Calculations on Cd_{Zn} in NiZnAl4 (I422, tetragonal) (sublattice concentration 1/4) with PBEsol yield a cell parameter a of 6.089 Å, a lattice constant c of 4.842 Å, an average distance from the dopant site to its 10 nearest neighbors of 2.633 Å and a per-atom volume change ΔV/V_0 of 2.704 %. With PBE, we obtain for Ni substituting for Ru in LiCrRu2 (Fm-3m) (1 in 16) a cell parameter a of 5.815 Å, an average distance from the dopant site to its 8 nearest neighbors of 2.511 Å and a per-atom volume change ΔV/V_0 of -0.554 %. Calculations on GeSiO4 (C2) with r2SCAN yield a cell parameter a of 12.45 Å, a lattice constant b of 5.066 Å, a lattice constant c of 8.512 Å, a mass per unit volume of 2.754 g/cm^3, an average nearest-neighbor distance ⟨d_NN⟩ of 1.656 Å and a β (conventional cell) of 132.3 deg. With PBE, we obtain for Ga_{Al} (next to 9 Al and 5 Ru) in Ru2Al3 (I4/mmm, tetragonal) (16.7% Ga-doped) a cell parameter a of 3.104 Å, a lattice constant c of 14.37 Å, an average distance from the dopant site to its 14 nearest neighbors of 2.795 Å and a per-atom volume change ΔV/V_0 of 0.337 %. Calculations on Ge_{Ga} in GaAl2N3 (P6_3mc, hexagonal) (sublattice concentration 1/8) with PBE yield a cell parameter a of 3.163 Å, a lattice constant c of 15.37 Å, an average distance from the dopant site to its 4 nearest neighbors of 1.962 Å and a per-atom volume change ΔV/V_0 of 0.791 %. With r2SCAN, we obtain for N_{O} (4-fold site) in fergusonite YNbO4 (C2/c, monoclinic) (12.5% N-doped) a cell parameter a of 7.046 Å, a lattice constant b of 11.03 Å, a lattice constant c of 5.056 Å, a mean shortest interatomic distance from the doping site of 1.985 Å and a per-atom volume change ΔV/V_0 of 1.371 %. With rev-vdW-DF2, we obtain for Sb substituting for W (site 1 of 3) in W3MoSe6Te2 (P3m1) (1 in 9) a cell parameter a of 3.380 Å, a lattice constant c of 26.91 Å, an average distance from the dopant site to its 6 nearest neighbors of 2.887 Å and a per-atom volume change ΔV/V_0 of 2.202 %. Calculations on Cd3HgSeTe3 (R3m, rhombohedral) with LDA yield a cell parameter a of 8.964 Å and a lattice constant c of 10.94 Å. With r2SCAN, we obtain for In4SbP3 (P-43m) a cell parameter a of 6.068 Å. Calculations on ThGeO4 (I4_1/amd, tetragonal) with r2SCAN yield a cell parameter a of 7.259 Å, a lattice constant c of 6.555 Å, a mass per unit volume of 7.090 g/cm^3, an average nearest-neighbor distance ⟨d_NN⟩ of 1.857 Å and an average distance from Ge to its 4 nearest neighbors of 1.757 Å. Experiment gives ThGeO4 (I41/amd) a = 7.24, c = 6.542 Å (powder diffraction refinement) and a density of 7.08 g/cm³ (zircon (β), directly measured density). With PBEsol, we obtain for S_{N} (site 1 of 4) in B3N2P (Cm, monoclinic) (sublattice concentration 1/12) a cell parameter a of 10.31 Å, a lattice constant b of 2.787 Å, a lattice constant c of 6.830 Å, an average distance from the dopant site to its 4 nearest neighbors of 1.890 Å and a per-atom volume change ΔV/V_0 of 3.445 %. With PBEsol, we obtain for AlGaP2 (P-4m2, tetragonal) a cell parameter a of 3.858 Å, a lattice constant c of 5.453 Å, a mass per unit volume of 3.246 g/cm^3, an average nearest-neighbor distance ⟨d_NN⟩ of 2.361 Å and an average distance from Al to its 4 nearest neighbors of 2.363 Å. Calculations on O substituting for N (site 1 of 2) in Ga3N2As (P3m1) (1 in 8) with r2SCAN yield a cell parameter a of 3.477 Å, a lattice constant c of 8.617 Å, an average distance from the dopant site to its 4 nearest neighbors of 2.114 Å and a per-atom volume change ΔV/V_0 of 1.784 %. Calculations on high-temperature tetragonal NbPO5 with PBE yield a cell parameter a of 6.486 Å, a lattice constant c of 4.216 Å, a mass per unit volume of 3.818 g/cm^3, an average nearest-neighbor distance ⟨d_NN⟩ of 1.603 Å and a mean Nb NN distance of 1.756 Å. With PBEsol, we obtain for BC2N (Pmm2, orthorhombic) a cell parameter a of 2.523 Å, a lattice constant b of 2.549 Å, a lattice constant c of 3.625 Å, a mass per unit volume of 3.479 g/cm^3, an average nearest-neighbor distance ⟨d_NN⟩ of 1.543 Å and an average distance from N to its 4 nearest neighbors of 1.566 Å. Calculations on 4H-GaSe with PBE+D3(BJ) yield a cell parameter a of 3.779 Å, a lattice constant c of 31.82 Å, a mass per unit volume of 5.019 g/cm^3, an average nearest-neighbor distance ⟨d_NN⟩ of 2.467 Å and a mean interlayer d-spacing of 7.955 Å. In experiments on it, a = 3.755, c = 31.99 Å (hexagonal, c = 32.0 A polytype). In experiments on GaSe (phase not stated), the density is 5.03 g/cm³ (298 K). With PBE, we obtain for Zr_{Hf} (site 5 of 5) in Hf7TiC4N4 (Pmm2, orthorhombic) (sublattice concentration 1/14) a cell parameter a of 3.238 Å, a lattice constant b of 9.083 Å, a lattice constant c of 6.484 Å, an average distance from the dopant site to its 6 nearest neighbors of 2.296 Å and a per-atom volume change ΔV/V_0 of 0.258 %. Calculations on PtPdSi2 (Pmn21) (under +1.6% of biaxial strain in the (001) plane (on the ordered crystal's own axes)) with LDA yield a cell parameter a of 3.584 Å, a lattice constant b of 5.630 Å and a lattice constant c of 5.863 Å. With PBEsol, we obtain for O_{F} in CaF2 (Fm-3m, cubic) (sublattice concentration 1/16) a cell parameter a of 5.411 Å, an average distance from the dopant site to its 4 nearest neighbors of 2.355 Å and a per-atom volume change ΔV/V_0 of 0.635 %. With PBE, we obtain for Cl_{O} (next to 1 Ta) in Ba2ScTaO6 (P4/mmm, tetragonal) (sublattice concentration 1/24) a cell parameter a of 4.134 Å, a lattice constant c of 8.595 Å, a mean shortest interatomic distance from the doping site of 2.459 Å and a per-atom volume change ΔV/V_0 of 2.812 %. Calculations on H substituting for O (next to 2 Zr) in La4HfZr3O14 (R-3m) (1 in 28) with r2SCAN yield a cell parameter a of 7.634 Å, a lattice constant c of 18.76 Å, an average distance from the dopant site to its 2 nearest neighbors of 2.165 Å and a per-atom volume change ΔV/V_0 of -0.333 %. With PBEsol, we obtain for Nb_{Mo} in TaMo (Cmmm, orthorhombic) (25% Nb-doped) a cell parameter a of 3.219 Å, a lattice constant b of 4.643 Å, a lattice constant c of 4.456 Å, an average distance from the dopant site to its 8 nearest neighbors of 2.787 Å and a per-atom volume change ΔV/V_0 of 1.743 %. With PBEsol, we obtain for Cd2SSe (P-4m2, tetragonal) (at a (001) biaxial strain of +3%) a cell parameter a of 4.341 Å and a lattice constant c of 5.646 Å. With PBE, we obtain for P_{S} in CdIn2S4 (I4_1/amd, tetragonal) (sublattice concentration 1/16) a cell parameter a of 7.783 Å, a lattice constant c of 11.09 Å, an average distance from the dopant site to its 4 nearest neighbors of 2.621 Å and a per-atom volume change ΔV/V_0 of 0.388 %.